DFT results

Q: What does r²SCAN+rVV10 give for CsLiSO3·2H2O (Cm, monoclinic)?
A: The atomic volume is 12.3 Å3/atom.
As measured, CsLiSO3·2H2O (Cm) has a volume of 12.84 Å³/atom (diffraction).

Q: What does r2SCAN give for YAl2Si2 (P-3m1)?
A: The atomic volume is 20.0 Å3/atom.
In the lab, it shows a volume of 20.06 Å³/atom (diffraction).

Q: What does r²SCAN+rVV10 give for Ca4SnS5 (I4/mmm)?
A: The atomic volume is 23.2 Å3/atom.

Task: estimate the r2SCAN result for CrNiAs2 (P-3m1, trigonal).
Answer: atomic volume 15.4 Å3/atom

Task: estimate the r²SCAN+rVV10 result for Sr3CaS4 (Cmmm).
Answer: atomic volume 26.1 Å3/atom

Q: What does r2SCAN give for Hf2Si (I4/mcm, tetragonal)?
A: The atomic volume is 18.5 Å3/atom.

Q: What does revTPSS give for MnFe2Co3 (P4/mmm, tetragonal)?
A: The atomic volume is 11.2 Å3/atom.

Task: estimate the r²SCAN+rVV10 result for InGaN2 (I-42d, tetragonal).
Answer: atomic volume 13.2 Å3/atom

Q: What does r2SCAN give for MgGa2 (P63/mmc, hexagonal)?
A: The atomic volume is 18.4 Å3/atom.
As measured, it has a volume of 19.01 Å³/atom (diffraction).

Q: What does r2SCAN give for RbIrF6 (R-3m, rhombohedral)?
A: The atomic volume is 16.3 Å3/atom.

Q: What does r²SCAN+rVV10 give for IrOs3Te8 (R-3)?
A: The atomic volume is 22.1 Å3/atom.

Q: What does r2SCAN give for chalcopyrite CuGaS2 (I-42d, tetragonal)?
A: The atomic volume is 18.6 Å3/atom.
As measured, it has a volume of 18.75 Å³/atom (diffraction).

Q: What does r2SCAN give for V2Mn3CoGa2 (R3m, rhombohedral)?
A: The atomic volume is 13.4 Å3/atom.

Q: What does HSE06 give for Zn2Si2As3P (C2, monoclinic)?
A: The atomic volume is 21.0 Å3/atom.

Q: What does r²SCAN+rVV10 give for CdSbP (C2, monoclinic)?
A: The atomic volume is 26.3 Å3/atom.

Task: estimate the r²SCAN+rVV10 result for SnTe (Pnma, orthorhombic).
Answer: atomic volume 32.4 Å3/atom
Experiment gives SnTe (Fm-3m) a volume of 31.11 Å³/atom (diffraction).

Q: What does r2SCAN give for TiCu4Al (P3m1, trigonal)?
A: The atomic volume is 12.7 Å3/atom.

Q: What does r2SCAN give for Hf2TiN3 (P63/mmc, hexagonal)?
A: The atomic volume is 11.0 Å3/atom.

Task: estimate the r2SCAN result for Li9NS3 (Pm-3m, cubic).
Answer: atomic volume 12.7 Å3/atom

Task: estimate the r2SCAN result for ZnSO4 (I-4, tetragonal).
Answer: atomic volume 14.9 Å3/atom
Experimentally, ZnSO4 (Pnma) has a volume of 11.55 Å³/atom (diffraction).

Q: What does r2SCAN give for SrAu3Ga2 (Pnma) (no spin)?
A: The atomic volume is 21.1 Å3/atom.

Q: What does r2SCAN give for Hf2CoCuGe2 (P3m1, trigonal)?
A: The atomic volume is 15.7 Å3/atom.

Task: estimate the r2SCAN result for diamond-cubic Ge.
Answer: atomic volume 22.8 Å3/atom
Measurements on Ge (Fd-3m) find a volume of 22.64 Å³/atom (298 K, diffraction).

Q: What does r2SCAN give for TaPt3 (Pm-3m, cubic) (without spin polarization)?
A: The atomic volume is 15.7 Å3/atom.
Experimentally, TaPt3 (Pmmn) has a volume of 15.39 Å³/atom (diffraction).